First-principles data

r2SCAN+rVV10 gives Te<sub>5</sub>Zr (Cmcm) a unit-cell parameter a of 4.014 Å, a b of 14.80 Å, a length of lattice vector c of 13.77 Å, a crystallographic density D<sub>x</sub> of 5.922 g cm⁻³, an average nearest-neighbor distance ⟨d<sub>NN</sub>⟩ of 2.888 Å and an average distance between Zr and its 8 nearest neighbours of 2.980 Å. In experiments on it, a = 3.987, b = 14.53, c = 13.724 Å (on the paper's own axes) and the density is 6.079 g/cm³ (298 K, pycnometry).

DFT-HSE06 gives a neutral Sb vacancy (VSb) in AuNiSb (F-43m) (simulation box of 24 atoms) a density of states within about 0.4 eV of the Fermi energy of 0.417 states/eV per atom.